Crystal & Symmetry & Method & Formation energy per atom [eV atom⁻¹] & lab value \\
\hline
LiSc$_{3}$Al$_{3}$Si$_{2}$ & Amm2 & PBE & -0.51 & - \\
Cu3AsS4 & I-42m & r²SCAN+rVV10 & -0.29 & Cu3AsS4 (Pmn21): formation enthalpy = -172.2 kJ/mol (powder, 298 K, EMF) \\
Na$_{3}$La$_{5}$Sb$_{6}$ & R3 & r²SCAN+rVV10 & -1.11 & - \\
NaPrMn$_{2}$O$_{6}$ & I4/mmm & r²SCAN & -2.44 & - \\
IrSiP & Pmn2$_{1}$ & r²SCAN & -0.64 & - \\
Ni2AsO6 & P312 & r²SCAN & -1.04 & - \\
Be2AsI & C2/m & r²SCAN+rVV10 & -0.27 & - \\
Cr$_{2}$VF$_{6}$ & P2$_{1}$/c & r²SCAN+U & -2.77 & - \\
CuMnOF$_{2}$ & P1 & r²SCAN+rVV10 & -1.90 & - \\
LiPdF3 & R3c & BEEF-vdW & -1.96 & - \\
Li3Ni2CoO6 & C2/m & r²SCAN+U & -1.53 & - \\
Si$_{2}$SeS$_{3}$ & P2$_{1}$ & r²SCANh & -0.67 & - \\
Ag$_{2}$ZnZr$_{2}$F$_{14}$ & C2/m & r²SCAN & -2.94 & - \\
LiBH$_{4}$ & P4$_{2}$/nmc & r²SCAN+rVV10 & -0.35 & LiBH4 (orthorhombic, Pnma): formation enthalpy = -191 kJ/mol \\
Li3Sc3Nb2C4 & R-3m & r²SCAN & -0.53 & - \\
TiF3 & P63/mcm & r²SCAN+rVV10 & -3.43 & TiF3 (R-3c): formation enthalpy = -343.1 kcal/mol (298 K) \\
Ni$_{4}$Pt$_{5}$Al$_{9}$ & P$\bar{3}$m1 & PBE & -0.82 & - \\
VRh$_{3}$ & P6$_{3}$/mmc & r²SCAN & -0.42 & - \\
zinc blende CrAs & - & r²SCAN & -0.01 & - \\
LiPbBr$_{3}$ & R$\bar{3}$ & r²SCAN+rVV10 & -1.28 & - \\
Ca$_{5}$Rh$_{9}$Pb$_{2}$B$_{2}$ & P$\bar{6}$m2 & r²SCAN & -0.57 & - \\
LiTl2LuF6 & Fm-3m & r²SCAN & -3.13 & - \\
YGa$_{2}$ & I4$_{1}$/amd & r²SCAN & -0.76 & YGa2 (P6/mmm): formation enthalpy = -204 kJ/mol (give or take 0.024, by direct synthesis calorimetry) \\
LiCuF4 & P21/c & r²SCAN & -2.19 & - \\
Ni3Al3Si4 & Im-3m & r²SCAN & -0.34 & - \\
Mn2Co4SbAs & R-3m & r²SCAN & -0.16 & - \\
Ba$_{3}$HgCd$_{5}$P$_{6}$ & P31m & r²SCAN+rVV10 & -0.71 & - \\
Rb2PdBr3F & Amm2 & r²SCAN+rVV10 & -1.59 & - \\
O3-NaCrO2 & R-3m & r²SCAN+U & -2.27 & formation enthalpy = -876.5 kJ/mol (298 K, Kubaschewski's thermochemical tables) \\
NdCuS$_{2}$ & P2$_{1}$/c & PBE & -1.38 & - \\
Cs$_{5}$GdS$_{4}$ & Pmmn & PBE & -1.34 & - \\
BaYCu$_{2}$Ge$_{2}$ & P$\bar{3}$m1 & r²SCAN & -0.61 & - \\